r2SCAN predicts that CsAlS2 in C2/c has a direction-averaged hole mass mh (harmonic mean) of 1.925 m_0.

PBEsol gives γ-tellurium dioxide in P2_12_12_1 (+1.5% [010]/[001] shear strain) (remark: without LO-TO splitting) a highest optical phonon frequency at Γ of 776 cm^-1. As measured, unstrained TeO2 (alpha-TeO2 tetragonal, P41212) has a highest zone-centre phonon of 784 cm⁻¹ (single crystal, polarized Raman).